Calculated properties

In the lab, GeO2 (P42/mnm) shows a volume of 9.22 Å³/atom (diffraction). When alpha-cristobalite GeO2 in P41212 is calculated with PET-OMAD-S (machine-learned potential), the cell volume per atom is 14.8 Å^3/atom.
When NaSrSb in F-43m is calculated with DFT-PBEsol, the ΔH_f is -0.77 eV per atom.
When WNi2Al in P63/mmc is calculated with SevenNet-0 (machine-learned potential), the K_0 is 193 GPa.
We ran TPSS on PtRu3 in Pm-3m and found that its cell volume per atom is 13.9 Å^3/atom.
When MgZnO2 (alloy, P63mc) is measured, the band gap is 4.5 eV (film). We ran r2SCAN0 on MgZnO2 in R-3m and found that its calculated E_gap is 5.68 eV.
When WNiP in P-62m is calculated with MACE-MPA-0 (machine-learned potential), the ΔH_f is -0.38 eV per atom.
We ran DFT-HSE06 on HgSnSe in Cmme ((001) in-plane biaxial strain of -2%) and found that its density of electronic states g(E) within roughly 0.2 eV on either side of the Fermi level is 0.108 states/eV per atom.
When NaLiAl2O4 in R-3m (1:1 superlattice) is calculated with DFT-r2SCAN, the ΔH_f is -2.94 eV per atom.
We ran PET-OMAD-S+D3(BJ) (machine-learned potential) on KScS2 in P-3m1 and found that its K_0 is 55 GPa.
We ran DFT-PBEsol on Pd5Ga in P-62m (remark: doubtful) and found that its density of electronic states g(E) within roughly 0.2 eV on either side of the Fermi level is 0.849 states/eV per atom.
We ran r2SCAN+D3(BJ)-ATM on Mg2Ta2O7 in Fd-3m and found that its cell volume per atom is 11.9 Å^3/atom.
We ran DFT-HSE06 on CuHg2GaSe4 in I-42m and found that its calculated direct gap E_g,dir is 0.533 eV and its harmonic average of the effective mass of holes over crystal directions is 0.133 m_e.
When KRb3Br3ClF4 in Amm2 is calculated with DFT-PBEsol, the average ε_∞ is 2.794 and the static refractive index n(0) averaged over directions is 1.671.
When CaSnN2 in I-42d is calculated with PBEsol+D3(BJ) (remark: doubtful: it relaxed to a cell whose proportions differ from the given one's by over 8%), the cell volume per atom is 15.0 Å^3/atom.
We ran DFT-r2SCAN on Ge3C in P63mc and found that its lattice parameter a is 3.611 Å, its unit-cell parameter c is 12.14 Å, its density is 5.571 g/cm3 and its mean distance to the closest neighbouring atom is 2.129 Å.
We ran DFT (LDA) on SrCuIn2Ge in I4mm and found that its ΔH_f is -0.40 eV per atom.